At the HSE06@PBE level, Ba3ZrHf2O9 (P4/mmm) shows a calculated smallest direct gap of 5.419 eV.

According to HSE06@PBE, SnGeSi4N8 (Pm) (+3% strain along the [001] axis, no transverse cell relaxation) has a calculated smallest direct gap of 3.945 eV.

According to HSE06, BaSr2Zr3O9 (P-3m1) has a calculated smallest direct gap of 4.979 eV.

According to GW (G0W0 from PBE), ordered Sn0.25Ge0.75Se (Pm) (uniaxially strained by +1.5% along [010]) has a calculated smallest direct gap of 1.030 eV.

At the RPBE level, YNbO4 (P2/c) ((010) biaxial strain, ε_∥ = +2%, ε_⊥ = 0) shows a calculated smallest direct gap of 3.534 eV. Measurements on unstrained YNbO4 (C2/c) find an optical gap of 4.3 eV (luminescence excitation spectrum).

At the GW (G0W0 from PBE) level, AlN (F-43m) shows a calculated smallest direct gap of 5.761 eV. As measured, AlN (F-43m) has a smallest direct gap of 5.93 eV (film, spectroscopic ellipsometry).

According to PBEsol, In4GaScN6 (Cm) (constrained to the In4GaAlN6 lattice) has a calculated smallest direct gap of 1.109 eV.

According to HSE06@PBE, Y2GeSiO7 (Cm) (uniaxially strained by +1.5% along [001]) has a calculated smallest direct gap of 6.317 eV.

According to rev-vdW-DF2, GaN (P6_3/mmc) (pressurized to 1.5 GPa) has a calculated smallest direct gap of 1.636 eV. As measured, GaN (hexagonal, P63mc) at ambient pressure has a band gap of 3.4 eV.

According to HSE06, InAl2As3 (P3m1) has a calculated smallest direct gap of 1.349 eV.

At the HSE06 level, ZnSc2O4 (Fd-3m) shows a calculated smallest direct gap of 4.876 eV.

At the PBE level, KLiBi2O6 (R32) shows a calculated smallest direct gap of 0.281 eV.

At the PBEsol level, ordered Hf0.75Zr0.25O2 (I-42m) shows a calculated smallest direct gap of 4.403 eV.

According to HSE06@PBE, RbLaTa2O7 (P4/mmm) has a calculated smallest direct gap of 4.310 eV.

At the r2SCAN level, an atomically thin sheet of H2CdO2 (-1% in-plane biaxial strain) shows a calculated smallest direct gap of 2.875 eV.

According to HSE06, HfSiC2 (P63mc) (+0.8% biaxial strain in the (0001) plane) has a calculated smallest direct gap of 1.979 eV.

At the r2SCAN level, ordered Ge0.375Si0.625 (Cmm2) (uniaxially strained by -1.6% along [010]) shows a calculated smallest direct gap of 0.445 eV.

At the HSE06 level, tetragonal PbTiO3 shows a calculated smallest direct gap of 3.561 eV.

At the PBEsol level, MgLaScO4 (I4mm) (on the lattice of MgLaLuO4) shows a calculated smallest direct gap of 2.776 eV.

According to HSE03, PbCdSe2 (P3m1) has a calculated smallest direct gap of 2.112 eV.

According to PBE0@PBE, HgBe3S3Se (P3m1) has a calculated smallest direct gap of 2.876 eV.

At the HSE06@PBE level, ordered Mo0.5W0.5Se2 (P-3m1) (+2.4% strain along the [11-20] axis, no transverse cell relaxation) shows a calculated smallest direct gap of 1.828 eV. As measured, unstrained Mo0.5W0.5Se2 (alloy, P63/mmc) has a smallest direct gap of 1.56 eV (optical absorption at room temperature).

At the PBEsol+U level, BaPbHf2O6 (P4/mmm) shows a calculated smallest direct gap of 3.477 eV.

At the HSE06@PBE level, GaAlAs2 (P3m1) shows a calculated smallest direct gap of 1.595 eV.